Computed values

Task: estimate the HSE06 hybrid DFT result for Ir$_4$Pt$_6$Ni$_2$CuAu$_3$ (space group P1) (under an applied pressure of 6 GPa).
Answer: average volume per atom 14 Å³ per atom

Task: estimate the rSCAN result for LuRu (space group Pm-3m).
Answer: average volume per atom 18 Å³ per atom
Experiment gives LuRu (Pm-3m) a volume of 18.45 Å³/atom (diffraction).